| Crystal | Symmetry | System | Method | Result | experiment |
|---|---|---|---|---|---|
| SrAuGe3 | I4mm | - | SOGGA | density of states within about 0.2 eV of the Fermi level 0.250 states/eV per atom | - |
| TiS | P63/mmc | -3.6% uniaxial strain along [1-100], other dimensions held | PBEsol | lowest optical phonon at the zone centre (negative if imaginary) 263.7 cm⁻¹ | - |
| B1 MgTe | - | +1% isotropic strain within the (001) plane | LDA | volume 25.3 Å³/atom | unstrained MgTe (P63mc): volume = 32.42 Å³/atom (diffraction) |
| Ge5SSeTe3 | #8 | (001) in-plane biaxial strain of +2%, no out-of-plane cell relaxation | PBEsol | energy relative to the unstrained cell 5.759 meV/atom; mean in-plane stress, positive in tension 1.827 GPa | - |